First-principles data

formula  space group  system  method  result  lab value
Li2SnO3  Cmmm  +2.4% uniaxial strain along [100]  HSE06  lattice parameter a 4.247 Å; length of lattice vector b 9.420 Å; c 3.120 Å; crystallographic density D_x 4.806 g cm⁻³; nearest-neighbor distance averaged over all atoms 1.985 Å; min. O–1NN distance 1.933 Å  unstrained Li2SnO3 (β, C2/c): density = 4.98 g/cm³ (single crystal, X-ray density, X-ray diffraction)
Ge1 O6 Pd2  C2/m  -  r2SCAN+rVV10  ΔE_f -0.90 eV atom⁻¹  -
TiPdGe  P-62m  +2.4% biaxial strain in the (0001) plane  r2SCAN  lattice parameter a 6.751 Å; c 3.596 Å; crystallographic density D_x 7.963 g cm⁻³; nearest-neighbor distance averaged over all atoms 2.587 Å; min. Ge–1NN distance 2.514 Å; d_max from Ge to its first coordination shell 2.749 Å  unstrained TiPdGe (P-62m): a = 6.603, c = 3.7 Å (X-ray diffraction)
RuNiGe  P4/nmm  -  r2SCAN  total magnetic moment per atom 0.55 μ_B/atom  -
fluorite CdF2  Fm-3m  -  r2SCAN+D3(BJ)  ΔE_f -2.50 eV atom⁻¹  formation enthalpy = -690 kJ/mol (298 K)
Ge1 Pb3  I-42d  -  LDA  density of states within about 0.2 eV of the Fermi energy 0.160 states/eV per atom; G_VRH 18.64 GPa; Young's modulus (Voigt–Reuss–Hill average) 48.47 GPa; elastic tensor component C11 57.26 GPa; elastic tensor component C12 32.15 GPa; elastic tensor component C13 31.99 GPa  -
SnGeSe4  C2  -2% uniaxial strain along [100]  HSE06  volume per atom 30.7 Å3/atom  -
Ag1 B2 Cu1 S2 Se2  C2  +1.6% biaxial strain in the (010) plane, other dimensions held  PBEsol  E_strain 5.658 meV atom⁻¹; mean biaxial stress (tension positive) 3.391 GPa  -
Al2AsSb  P3m1  -1.2% biaxial strain in the (10-10) plane  PET-MAD-S 1.6 (machine-learned potential)  volume per atom 25.8 Å3/atom  -
Al2 As2 Ga1 Sb1  P3m1  -  HSE06  volume per atom 25.0 Å3/atom  -
rock-salt InN  Fm-3m  +3% uniaxial strain along [110]  SevenNet-l3i5 (machine-learned potential)  lowest optical phonon frequency at Γ (imaginary shown as negative) 203.9 cm^-1  -
Ir2 Pt1 Ti3  P4/mmm  +1.2% biaxial strain in the (001) plane  PET-OMAD-S (machine-learned potential)  E_strain 3.834 meV atom⁻¹; mean biaxial stress (tension positive) 3.340 GPa  -